First-principles data

According to DFT-LDA, full-Heusler FeCo$_{2}$In (at 9 GPa) (remark: without LO-TO splitting) has a maximum zone-center phonon frequency (no LO-TO splitting) of 274 cm⁻¹.

At the SevenNet-l3i5 (machine-learned potential) level, Li3SbTe3S (R3m) (remark: without LO-TO splitting) shows a maximum zone-center phonon frequency (no LO-TO splitting) of 378 cm⁻¹.

According to DFT (PBE), Si2N2O (Cmc21) (+1% uniaxial strain along [001], other dimensions held) (remark: without LO-TO splitting) has a maximum zone-center phonon frequency (no LO-TO splitting) of 1040 cm⁻¹.

In the lab, unstrained ZrTiO4 (zirconium titanate, Zr/Ti disordered, Pbcn) shows a highest zone-centre phonon of 790 cm⁻¹ (powder, Raman spectroscopy). At the PBEsol+D3(BJ)-ATM level, ZrTiO4 (I-4m2) (-1% biaxial strain in the (001) plane) (remark: without LO-TO splitting) shows a maximum zone-center phonon frequency (no LO-TO splitting) of 687 cm⁻¹.